1. PdCo4Pt in #10, lattice parameters set to MnCo4Pd values: PBEsol (remark: without LO-TO splitting) highest Γ-point phonon frequency 327 cm⁻¹
2. β-BeO, -2% uniaxial strain parallel to [110]: Tersoff (force field) (remark: without LO-TO splitting) highest Γ-point phonon frequency 2038 cm⁻¹; vs measured: unstrained BeO (bromellite, P63mc): highest zone-centre phonon = 1097 cm⁻¹ (Raman)
3. Zn2Hg2STe3 in #6: r2SCAN (remark: without LO-TO splitting) highest Γ-point phonon frequency 236 cm⁻¹
4. Zn2STe in #156: r2SCAN (remark: without LO-TO splitting) highest Γ-point phonon frequency 328 cm⁻¹
5. Ga6AuLa in #123, P = 20 GPa: PET-OMAD-S (machine-learned potential) (remark: without LO-TO splitting) highest Γ-point phonon frequency 332 cm⁻¹
6. Ga2Pt2YSr in #164: PBEsol (remark: without LO-TO splitting) highest Γ-point phonon frequency 210 cm⁻¹
7. AgBS2 in #15: r²SCAN+D3(BJ) (remark: doubtful: it relaxed to a cell whose proportions differ from the given one's by over 8%; without LO-TO splitting) highest Γ-point phonon frequency 802 cm⁻¹
8. MgZnO2 in P4/mmm, at 10 GPa: PBEsol (remark: without LO-TO splitting) highest Γ-point phonon frequency 539 cm⁻¹
9. Na2GeN2 in #139, -0.75% isotropic strain within the (100) plane: HSE06 (remark: without LO-TO splitting) highest Γ-point phonon frequency 1004 cm⁻¹
10. Sn2TiTe6 in R-3: rVV10 (remark: doubtful: it relaxed to a cell whose proportions differ from the given one's by over 8%; without LO-TO splitting) highest Γ-point phonon frequency 216 cm⁻¹
11. MnNiO2 in Cmmm, at 4 GPa: rigid-ion Morse (force field) (remark: without LO-TO splitting) highest Γ-point phonon frequency 714 cm⁻¹
12. RbCu3S2 in C2/m: PBEsol (remark: without LO-TO splitting) highest Γ-point phonon frequency 326 cm⁻¹
13. LiRb2TeH in #123: PET-OMat-S (machine-learned potential) (remark: without LO-TO splitting) highest Γ-point phonon frequency 722 cm⁻¹
14. RuCrNb2 in #225: PET-OMAD-S (machine-learned potential) (remark: without LO-TO splitting) highest Γ-point phonon frequency 246 cm⁻¹
15. B19 PtMo, +1% uniaxial strain parallel to [001]: MEAM (force field) (remark: without LO-TO splitting) highest Γ-point phonon frequency 335 cm⁻¹
16. high-pressure clinoenstatite (MgSiO3) in #15, P = 4 GPa: rigid-ion Morse (force field) (remark: without LO-TO splitting) highest Γ-point phonon frequency 952 cm⁻¹; vs measured: MgSiO3 (R-3) at ambient pressure: highest zone-centre phonon = 802 cm⁻¹ (powder, 293 K, Raman spectroscopy)